{"formula": "1T-titanium ditelluride", "xc": "vdW-DF3-opt2", "net moment [μB/atom]": 0.00}
{"formula": "full-Heusler Ni2TiSn", "xc": "PBE+D3", "net moment [μB/atom]": 0.00}
{"formula": "EuVO4", "sg": "I41/amd", "xc": "r2SCAN meta-GGA", "remark": "in its own antiferromagnetic order", "net moment [μB/atom]": 0.00}
{"formula": "BaFe2Se3", "sg": "Pnma", "xc": "RPBE", "remark": "in its own antiferromagnetic order", "net moment [μB/atom]": 0.00}
{"formula": "L12 LuPt3", "sg": "Pm-3m", "xc": "r2SCAN+D3", "net moment [μB/atom]": 0.00}
{"formula": "cubic Laves phase HfMo2", "xc": "PBE0", "net moment [μB/atom]": 0.05}
{"formula": "monoclinic Fe4Al13", "xc": "revPBE", "net moment [μB/atom]": 0.00}
{"formula": "V5Ge3", "sg": "I4/mcm", "xc": "r2SCAN+D3", "remark": "in its own antiferromagnetic order", "net moment [μB/atom]": 0.00}
{"formula": "rock-salt europium selenide", "xc": "HSEsol", "net moment [μB/atom]": 3.50, "lab value": "saturation moment per atom = 3.5 μB"}
{"formula": "rutile NiF2", "sg": "P42/mnm", "xc": "rVV10", "remark": "in its own antiferromagnetic order", "net moment [μB/atom]": 0.00}
{"formula": "kamiokite (Fe2Mo3O8)", "xc": "r2SCAN+U", "remark": "in its own antiferromagnetic order", "net moment [μB/atom]": 0.00}
{"formula": "tungsten ditelluride (WTe2)", "sg": "Pmn2_1", "xc": "r2SCAN0", "net moment [μB/atom]": 0.00}
{"formula": "LuFe2O4", "sg": "R-3m", "xc": "HSE06+D3", "remark": "D3 may have made this false; in its own antiferromagnetic order", "net moment [μB/atom]": 0.00, "lab value": "saturation moment per atom = 0.4143 μB (charge-ordered layered rhombohedral-derived, magnetisation)"}
{"formula": "L12 TaRh3", "sg": "Pm-3m", "xc": "rVV10", "net moment [μB/atom]": 0.00}
{"formula": "L12 ScPt3", "sg": "Pm-3m", "xc": "DFT (PBE)", "net moment [μB/atom]": 0.00}
{"formula": "Rh2Si", "sg": "Pnma", "xc": "B3LYP", "net moment [μB/atom]": 0.10}
{"formula": "EuCd2P2", "sg": "P-3m1", "xc": "r2SCAN+rVV10", "net moment [μB/atom]": 1.40, "lab value": "saturation moment per atom = 1.38 μB (trigonal CaAl2Si2-type, 1.8 K, magnetometry)"}
{"formula": "CdCl2-type nickel chloride", "xc": "PBE+D3", "remark": "D3 may have made this false; in its own antiferromagnetic order", "net moment [μB/atom]": 0.00}
{"formula": "pyrochlore ytterbium titanate", "xc": "r2SCAN meta-GGA", "net moment [μB/atom]": 0.18}
{"formula": "GdFe3(BO3)4", "sg": "R32", "xc": "BLYP", "remark": "in its own antiferromagnetic order", "net moment [μB/atom]": 0.00}
{"formula": "Na2MnGe2Se6", "sg": "I4/mcm", "xc": "PBE+D3", "remark": "D3 may have made this false; in its own antiferromagnetic order", "net moment [μB/atom]": 0.00}
{"formula": "iron phosphorus trisulfide (FePS3)", "sg": "C2/m", "xc": "optB86b-vdW", "net moment [μB/atom]": 0.00}
{"formula": "NbMn2 Laves phase", "xc": "SCAN", "remark": "in its own antiferromagnetic order", "net moment [μB/atom]": 0.00}
{"formula": "lacunar spinel GaV4Se8", "sg": "F-43m", "xc": "optB86b-vdW", "net moment [μB/atom]": 0.38, "lab value": "GaV4Se8 (rhombohedral distorted lacunar spinel, R3m): saturation moment per atom = 0.06538 μB (1.8 K, SQUID magnetometry)"}